When Y4TeS3 (Cmmm) is calculated with DFT (PBEsol), the atomic volume is 22.3 Å^3/atom. We ran PET-OMAD-S (machine-learned potential) on MgPt3Ga3 (R-3) and found that its atomic volume is 16.1 Å^3/atom. We ran DFT (PBEsol) on FeCoPtNi (I-4m2) and found that its atomic volume is 11.9 Å^3/atom. We ran hybrid DFT (HSE06) on LiAuH2 (R-3m) and found that its atomic volume is 10.8 Å^3/atom. We ran DFT (r2SCAN) on Sr2Sb (I4/mmm) and found that its atomic volume is 37.6 Å^3/atom. In experiments on it, the volume is 36.29 Å³/atom (diffraction). When dehydroxylated pyrophyllite (Al2Si4O11) (P-1) is calculated with r2SCAN+D3(BJ), the atomic volume is 12.8 Å^3/atom. In the lab, it shows a volume of 13.06 Å³/atom (diffraction). We ran SevenNet-0 (machine-learned potential) on Hf5Ni (P2/m) and found that its atomic volume is 20.3 Å^3/atom. We ran rev-vdW-DF2 on In3Al3Se2Te4 (Cm) and found that its atomic volume is 32.0 Å^3/atom. We ran DFT (r2SCAN) on Mo2SiGe3 (Cm) and found that its atomic volume is 14.6 Å^3/atom. We ran EAM (force field) on MoNi5 (Cmmm) and found that its atomic volume is 11.5 Å^3/atom. We ran DFT (PBEsol) on Rb2RhCo2S4 (Fmmm) and found that its atomic volume is 21.9 Å^3/atom. We ran MACE-MPA-0+D3(BJ) (machine-learned potential) on BaMg2N2O8 (P-3) and found that its atomic volume is 13.9 Å^3/atom. When La4Cu4AsP3 (Imm2) is calculated with DFT (r2SCAN), the atomic volume is 20.4 Å^3/atom. We ran PBEsol+D3(BJ) on Ba3As2S8 (P-3m1) and found that its atomic volume is 24.9 Å^3/atom. We ran rVV10 on NbTeSe (Cm) and found that its atomic volume is 25.8 Å^3/atom. When W2CoNi2Si4 (Imm2) is calculated with hybrid DFT (HSE06), the atomic volume is 13.8 Å^3/atom.